ZnGePAs (R3m) / DFT-LDA / density of states within about 0.2 eV of the Fermi energy 0.092 states/eV per atom
calcium titanate-type MgAl$_{2}$O$_{4}$, +1% uniaxial deformation along [001], cell otherwise fixed / DFT (PBEsol) (remark: without LO-TO splitting) / top zone-centre optical mode 768 cm⁻¹ [measured: unstrained MgAl2O4 (cubic spinel, Fd-3m): highest zone-centre phonon = 768 cm⁻¹ (single crystal, confocal Raman)]
BaRh$_{2}$Cu$_{3}$ (P6/mmm) / DFT (PBEsol) / K$_{0}$ 117 GPa
CaTe3 (Aea2) / ωB97X (remark: doubtful) / computed smallest direct gap 4.619 eV
Cd$_{2}$STe (Pmn2$_{1}$), under an applied pressure of 2 GPa / PET-OMAD-S (machine-learned potential) (remark: without LO-TO splitting) / top zone-centre optical mode 286 cm⁻¹
SrCaSi$_{4}$ (I-4m2) / r2SCAN+SOC / ΔH$_{f}$ -0.4 eV/atom
Li$_{3}$NbSe$_{3}$Te (R3m) / DFT (r2SCAN) / minimum optical phonon frequency ω$_{min}$ at the Γ point (imaginary modes negative) 46.49 cm⁻¹ / mean electronic dielectric constant ε$_{∞}$ 3.567 / direction-averaged n(0) 1.889 / double refraction (n$_{e}$ − n$_{o}$) 0.068
Sc$_{2}$AlN$_{3}$ (Immm) / DFT-LDA / computed smallest direct gap 1.495 eV
Zr2Ru3PdSi3 (Amm2) / DFT (PBEsol) / K$_{0}$ 213 GPa
TaMoSi$_{4}$C$_{6}$ (P3m1) / PBEsol+DMFT / largest lasting magnetic moment of any d shell in the paramagnetic regime 0.180 μB / largest instantaneous d-shell moment m$_{inst}$ 1.757 μB / m*/m$_{band}$ 1.052
BaZn$_{2}$AgGa (I4mm) / OFR2 / density of states within about 0.4 eV of the Fermi energy 0.511 states/eV per atom / formation energy referenced to the I4mm phases of BaZn$_{3}$Ga and BaAg$_{3}$Ga -4.787 meV per atom
hexagonal HoCo3B2 (P6/mmm), +1.5% uniaxial strain along [11-20] / PBEsol+SOC (remark: doubtful: the cells may be in different spin or electronic states, so their differences needn't come from the stated change) / density of states within about 0.2 eV of the Fermi energy 1.221 states/eV per atom / largest magnitude of the atomic orbital moment μ$_{L}$ 3.197 μB
Au$_{2}$CdZn$_{3}$AlGaS$_{8}$ (P1) / DFT (PBEsol) (remark: without LO-TO splitting) / top zone-centre optical mode 433 cm⁻¹
Ca$_{2}$Y$_{6}$Ga$_{3}$Si (I4mm) / SevenNet-l3i5 (machine-learned potential) (remark: doubtful: it relaxed to a cell whose proportions differ from the given one's by over 8%) / G$_{H}$ 15.32 GPa / Hill Young's modulus E$_{H}$ 41.07 GPa / C$_{11}$ 66.33 GPa / C$_{12}$ 24.60 GPa / C$_{13}$ 36.10 GPa / C$_{33}$ 61.56 GPa
RaAgSF (P4/nmm) / DFT (PBEsol) / m$_{h}$* (harmonic average over directions) 0.657 mₑ / G$_{H}$ 25.78 GPa / Hill Young's modulus E$_{H}$ 67.43 GPa / C$_{11}$ 101.1 GPa / C$_{12}$ 32.60 GPa
MgScCuPt (P4mm) / RPA@r2SCAN / ΔH$_{f}$ -0.6 eV/atom